Crystal, Space group, System, measured, Theory, Remark, Result
tetragonal VSb₂, "I4/mcm, no. 140", -, -, PET-OMat-S (machine-learned potential), -, lowest optical phonon at the zone centre (negative if imaginary) 95.73 cm⁻¹
monoclinic ordered NaHf₁.₅Zr₀.₅N₃, "Cm, no. 8", -, -, r2SCAN, -, highest zone-centre vibration of the computed cell 684.5 cm⁻¹; energy of mixing from NaHf2N3 and NaZr2N3 in the P-3m1 structure 0.781 meV/atom
rhombohedral Ti₄Rh, "R3̄m, no. 166", -, -, r2SCAN, -, phonon-limited resistivity at 300 K 61.4 μΩ cm
rhombohedral Y₂In₂AlN₅, "R3̄m, no. 166", -, -, HSE06, -, lowest optical phonon at the zone centre (negative if imaginary) 78.51 cm⁻¹
Ti4NbCu3, P4/mmm, -, -, PBEsol+DMFT, -, largest lasting moment of a d shell in the paramagnet 0.601 μB; largest instantaneous moment of a d shell 1.758 μB; mass enhancement of the quasiparticles 1.418
tetragonal ordered Sr₀.₅Ca₀.₅Te, "P4/mmm, no. 123", -, -, PBEsol, -, volume 33.7 Å³/atom
tetragonal V₂Co, "I4/mcm, no. 140", -, -, BEEF-vdW, -, volume 12.7 Å³/atom
orthorhombic KAlSeTe, "I2₁2₁2₁, no. 24", "ε_[010] = +2.4%, uniaxial", -, DD-r2SCANH, -, computed band gap 4.04 eV
tetragonal ordered Cd₀.₂₅Zn₀.₇₅Se, "P4̄m2, no. 115", (110) plane strained biaxially by -1.5%, -, CHGNet 0.3.0 (machine-learned potential), -, volume 24.9 Å³/atom
tetragonal ScZrCoZn, "P4mm, no. 99", "+4.5% shear, axes [001] and [100]", -, PBEsol+SOC, -, net magnetic moment 0.14 μB/atom
InGaP2, P3m1, at 1.5 GPa, "InGaP2 (alloy, F-43m) at ambient pressure: band gap 1.9 eV (295 K)", DD-r2SCANH, -, computed smallest direct gap 1.583 eV
monoclinic CuAgSn₂N₂O₂, "Pm, no. 6", -, -, MACE-MPA-0 (machine-learned potential), -, shear modulus (Hill average) 21.99 GPa; Young's modulus (Hill average) 56.97 GPa; Poisson's ratio (Hill average) 0.295; longitudinal speed of sound in a polycrystal 3.746 km/s; transverse speed of sound in a polycrystal 2.018 km/s; elastic Debye temperature 255.8 K
tetragonal AuGaTe₂, "I4̄2d, no. 122", -, -, BLYP+D4, without LO-TO splitting, highest zone-center phonon frequency 200 cm-1
rhombohedral MgAl₂TiO₆, "R3, no. 146", "-3.6% [0001] uniaxial strain, lateral dimensions fixed", -, HSE06, -, "computed smallest direct gap 5.242 eV; energy relative to the unstrained cell 14.38 meV/atom; uniaxial stress, positive in tension -14.07 GPa"
trigonal BaAl₂H₂, "P3̄m1, no. 164", -, -, HSEsol, -, computed band gap 0.00 eV
TiCuCoAl, F-43m, -, -, PET-OMat-S (machine-learned potential), -, lowest optical phonon at the zone centre (negative if imaginary) 125.0 cm⁻¹